Simulation summary

Crystal; Space group; Case; experiment; Method; Result
greenockite (cadmium monosulfide); -; -; band gap = 2.42 eV; hybrid DFT (HSE06); calculated Eg 1.98 eV
Nb₃Pd₂; I4/mmm, tetragonal; +1.5% biaxial strain in the (001) plane; unstrained Nb0.6Pd0.4 (alloy, α-Mn type, I-43m): density = 10.2 g/cm³; DFT (r2SCAN); "cell parameter a 2.836 Å; c 20.91 Å; mass density 9.704 g/cm3; avg. NN distance rNN 2.836 Å; minimum first-shell coordination distance d_min of Pd 2.836 Å; longest Pd bond length in the first coordination shell 2.876 Å"
SrPb₄; I4/mmm, tetragonal; -; -; DFT-LDA; calculated Eg 0.00 eV
ZnHfN₂; R3̄m, rhombohedral; -; -; DFT-LDA; bulk modulus 236 GPa
ZrTe2Se; P21/m; -; -; r2SCAN+D3(BJ); "density of states within about 0.4 eV of the Fermi energy 0.200 states/eV per atom; maximum phonon frequency at Γ (simulation cell) 241.1 cm⁻¹"
Ba₂LaZrO₆; C2/m, monoclinic; -; -; r2SCAN+SOC; average volume per atom 16.8 Å³/atom
tialite (dialuminium titanium pentaoxide); -; +0.75% biaxial strain in the (100) plane; unstrained Al2TiO5 (orthorhombic, Cmcm): refractive index = 2.04 (at 589 nm, greatest principal value); r2SCAN+D3(BJ)-ATM; "mean high-frequency relative permittivity 3.854; static refractive index n(0) averaged over directions 1.963"
SrCu; R3̄m, rhombohedral; -3% uniaxial strain along [0001]; -; DFT (r2SCAN); mean strain normal to the load axis 0.466 %
SrAcInO₄; I4mm, tetragonal; -; -; DFT (PBEsol); formation energy from the elements -2.56 eV atom⁻¹
CsLuO₂; P6₃/mmc, hexagonal; on the lattice of RbLuO2; -; DFT (r2SCAN); static dielectric constant ε0 13.5
Y₃Sc₂In₂N₇; I4/mmm, tetragonal; -; -; SevenNet-l3i5 (machine-learned potential); formation energy from the elements -1.17 eV atom⁻¹
Li₃BiS₄; I4̄2m, tetragonal; -; -; hybrid DFT (HSE06); elastic Debye temperature θD 239.9 K
Ni₅InTe; P4/mmm, tetragonal; -; -; MACE-MPA-0 (machine-learned potential); "c44 63.35 GPa; Poisson's ratio νH in the Hill approximation 0.344; longitudinal sound speed in the polycrystalline material 4.780 km/s; transverse sound velocity vt of the polycrystalline aggregate 2.329 km/s; elastic Debye temperature θD 320.8 K"
rhenium diboride; R3̄m, rhombohedral; +0.8% biaxial strain in the (10-10) plane; -; DFT (PBEsol); "density of states within about 0.2 eV of the Fermi energy 0.284 states/eV per atom; energy difference ΔE with respect to the unstrained lattice 2.521 meV/atom; avg. in-plane stress (+ = tension) 5.571 GPa"
HfPdGa; P-6m2; -; HfPdGa (P-62c): volume = 16.99 Å³/atom (293 K, diffraction); PET-OMAD-S (machine-learned potential); average volume per atom 16.7 Å³/atom
AgAlSe₂O₈; C2/m, monoclinic; -; -; DFT (PBEsol); "modulus of rigidity (Hill average) 23.52 GPa; Young's modulus E in the Hill approximation 59.61 GPa; Poisson's ratio νH in the Hill approximation 0.267; longitudinal sound speed in the polycrystalline material 4.099 km/s; transverse sound velocity vt of the polycrystalline aggregate 2.310 km/s; elastic Debye temperature θD 323.6 K"